DFT results

When Y2MoO2 (I4/mmm) is calculated with SCAN+rVV10 (remark: not the ground state), the net moment is 0.80 μB per atom. When CuAgAl2Te4 (I-4) is calculated with r²SCAN, the transverse speed of sound in a polycrystal is 2.042 km/s and the elastic Debye temperature is 221.5 K. When In2GaN3 (P-3m1) (10 GPa) is calculated with PET-MAD-S 1.6 (machine-learned potential), the mean lattice thermal conductivity at 300 K is 8.875 W/(m K), the lattice thermal conductivity across the c axis at 300 K is 8.223 W/(m K), the lattice thermal conductivity along the c axis at 300 K is 10.18 W/(m K) and the mean lattice thermal conductivity at 300 K with a single isotope of each element is 8.899 W/(m K). When HfRh2Cu (Fm-3m) is calculated with r²SCAN, the density of states within about 0.2 eV of the Fermi level is 0.771 states/eV per atom, the mean Fermi velocity is 3.241 10⁵ m/s, the Drude plasma energy (mean over directions) is 4.574 eV and the resistivity times mean free path, ρλ (mean over directions) is 10.49 10⁻¹⁶ Ω m². We ran HSE06 on BiSbOS2 (Ima2) (on the lattice of YBiOS2) and found that its calculated band gap is 1.37 eV. When HfPb2GeO8 (Cmm2) is calculated with SevenNet-l3i5 (machine-learned potential), the lowest optical phonon at the zone centre (negative if imaginary) is 67.06 cm⁻¹. When InAl2P2As (I-4m2) (-4.5% biaxial strain in the (110) plane) is calculated with HSE03, the volume is 21.8 Å³ per atom. When NiCrF6 (R-3) (at the lattice parameters of NiMoF6) is calculated with r²SCAN, the largest spin moment on one atom is 1.825 μB. In the lab, MgGeP2 (sphalerite, F-43m) shows a band gap of 2.0 eV. We ran evGW0@r2SCAN on magnesium germanium phosphide (I-42d) and found that its calculated band gap is 2.10 eV. We ran r²SCAN on Cu2InScO4 (P2/m) and found that its calculated smallest direct gap is 1.733 eV. When LaY3Sb2Se2 (Pm) is calculated with r2SCAN+SOC, the density of states within about 0.2 eV of the Fermi level is 0.400 states/eV per atom. When ordered AgGa0.5In0.5O2 (P-3m1) is calculated with PET-MAD-S 1.6 (machine-learned potential), the bulk modulus is 134 GPa. We ran PBEsol+SOC on ZrPtAg (I4mm) (on the lattice of TiPtAg) and found that its density of states within about 0.2 eV of the Fermi level is 0.405 states/eV per atom. We ran HSEsol+SOC on Zr3TiC (Pm-3m) and found that its lowest optical phonon at the zone centre (negative if imaginary) is 129.1 cm⁻¹. When Li2B (R-3m) (at the lattice parameters of Mg2B) is calculated with r2SCAN+D3(BJ), the density of states within about 0.2 eV of the Fermi level is 0.245 states/eV per atom, the Drude plasma energy (mean over directions) is 4.990 eV, the Drude plasma energy (in the basal plane) is 5.645 eV, the Drude plasma energy (along c) is 3.312 eV, the resistivity times mean free path, ρλ (mean over directions) is 15.25 10⁻¹⁶ Ω m² and the resistivity times mean free path, ρλ (in the basal plane) is 12.16 10⁻¹⁶ Ω m². When CoNi2Mn (R-3m) is calculated with PBEsol, the longitudinal speed of sound in a polycrystal is 6.716 km/s, the transverse speed of sound in a polycrystal is 3.679 km/s and the elastic Debye temperature is 560.8 K. When ordered Sc0.4Ga0.2Al0.4N (R3m) is calculated with PBEsol, the elastic Debye temperature is 868.2 K. We ran HSE06 on Rb3LuCl6 (R-3) and found that its density is 3.004 g/cm³, its mean distance to the nearest neighbour is 2.810 Å, its lattice constant a is 8.095 Å, its lattice constant c is 18.82 Å and its mean distance from the Lu site to its 6 nearest neighbours is 2.602 Å. When MoAsP (C2/m) is calculated with WC, the volume is 15.9 Å³ per atom. When HgGaBr4 (P-1) (6 GPa) is calculated with r²SCAN, the calculated band gap is 2.67 eV. We ran HSE06 on AlAu2Cu9 (P-3m1) and found that its volume is 13.2 Å³ per atom. When PtAu2Cu9 (P-3m1) is calculated with WC, the density of states within about 0.4 eV of the Fermi level is 0.263 states/eV per atom. When CrMoSi4C6 (P3m1) is calculated with HSE06, the calculated band gap is 0.00 eV. We ran LDA on ordered Hf1.5Ti0.5Rh (P4mm) and found that its energy of formation is -0.62 eV per atom. We ran HSE06 on ordered In0.4Ga0.2Al0.4N (R3m) and found that its calculated smallest direct gap is 1.837 eV. We ran HSE06 on RbCu3SSe (P3m1) and found that its lowest optical phonon at the zone centre (negative if imaginary) is 56.92 cm⁻¹. When Ba4SbCl5 (Immm) is calculated with PBEsol (remark: doubtful), the mean electronic relative permittivity is 4.220 and the long-wavelength refractive index (mean over directions) is 2.054. We ran HSE06 on Pd2AuSn2 (P-3m1) and found that its volume is 19.7 Å³ per atom. Experimentally, unstrained Al5C3N (alloy, P63/mmc) has a band gap of 2.2 eV. We ran HSE06 on Al5C3N (P63mc) (+2% biaxial strain in the (0001) plane) and found that its calculated band gap is 1.75 eV. When MgBeAsH (P3m1) is calculated with rSCAN, the energy of formation is -0.33 eV per atom. When Ba2SrS3 (P-3m1) is calculated with GLLB-SC, the hole mass (harmonic mean over directions) is 0.693 m_e. When ordered CdAs1.25P0.75 (P2) is calculated with r²SCAN, the mean electron mass is 0.25 electron masses.